Simulation summary

CHGNet 0.3.0+D3(BJ) (machine-learned potential) predicts that perovskite CsCdF3 (+3.6% uniaxial deformation along [001]) has a volume of 18.8 Å³/atom.

DFT (PBE) gives Ta7Ni6C8 [P6/m, no. 175] a volume of 11.4 Å³/atom.

DFT (PBE) gives Cs2SnZnBr6 [I4/m, no. 87] a volume of 35.5 Å³/atom.

PET-OMAD-S (machine-learned potential) gives Pt2CuAl [P4/mmm, no. 123] (-1.5% uniaxial deformation along [110]) a volume of 13.5 Å³/atom.

Measurements on TiS2 (C2/m) find a volume of 39.12 Å³/atom (diffraction). GFN1-xTB (tight binding) predicts that TiS2 [P63/mmc, no. 194] has a volume of 17.1 Å³/atom.

BLYP predicts that Li3BiO4 [Pmn21] has a volume of 13.2 Å³/atom.

DFT (PBE) gives ordered PdNiGe0.5Si1.5 [Pm, no. 6] a volume of 14.0 Å³/atom.

PET-OMAD-S (machine-learned potential) gives PbSnO2S [P4/mmm, no. 123] (P = 3 GPa) a volume of 16.4 Å³/atom.

DFT-LDA gives ordered W0.5Mo0.5Te2 [Pmn21, no. 31] a volume of 24.0 Å³/atom.

DFT-LDA predicts that Al2PBr [R-3m] (at 1 GPa) has a volume of 19.3 Å³/atom.

SevenNet-0 (machine-learned potential) gives Sc2InN3 [P-3m1, no. 164] a volume of 11.9 Å³/atom.

PET-OMAD-S (machine-learned potential) gives YInSc2Al2N6 [C2] (-1.6% uniaxial strain along [010]) a volume of 11.0 Å³/atom.

SCAN predicts that Ge5C3 [Amm2, no. 38] (P = 5 GPa) has a volume of 14.3 Å³/atom.

As measured, CoFe (Pm-3m) has a volume of 11.66 Å³/atom (diffraction). WC gives CoFe [Pm-3m, no. 221] a volume of 11.0 Å³/atom.

LAK predicts that YSc2N3 [I4/mmm, no. 139] (+0.8% (001) biaxial strain) has a volume of 13.1 Å³/atom.

MACE-MPA-0 (machine-learned potential) predicts that Co2Ni3Si10 [Immm, no. 71] (+1.6% uniaxial deformation along [010]) has a volume of 13.2 Å³/atom.

PET-OMat-S+D3(BJ) (machine-learned potential) gives In5GaP6 [P-4m2, no. 115] a volume of 24.6 Å³/atom.

DFT (PBEsol) predicts that W3Nb5 [Cmm2, no. 35] has a volume of 16.7 Å³/atom.

As measured, Ni2Si (P63/mmc) has a volume of 10.51 Å³/atom (diffraction). DFT (PBEsol) predicts that theta-Ni2Si [P63/mmc] has a volume of 10.6 Å³/atom.

DFT-LDA gives ordered SnS1.25Se0.75 [R3m, no. 160] (+0.8% (0001) biaxial strain) a volume of 24.0 Å³/atom.

DFT (PBEsol) gives ordered MgIn0.5Al1.5O4 [R-3m, no. 166] (-3% (10-10) biaxial strain) a volume of 10.0 Å³/atom.

DFT (PBE) predicts that SnWO5 [Pmn21] (+0.8% uniaxial strain along [001]) has a volume of 14.6 Å³/atom.

As measured, unstrained TiPdGe (P-62m) has a volume of 15.52 Å³/atom (293 K, diffraction). CHGNet 0.3.0 (machine-learned potential) predicts that TiPdGe [P-62m, no. 189] (-2% uniaxial deformation along [11-20]) has a volume of 15.8 Å³/atom.

When NbN (Fm-3m) is measured, the volume is 10.50 Å³/atom (diffraction). DFT (r2SCAN) gives NbN [P63mc, no. 186] a volume of 13.1 Å³/atom.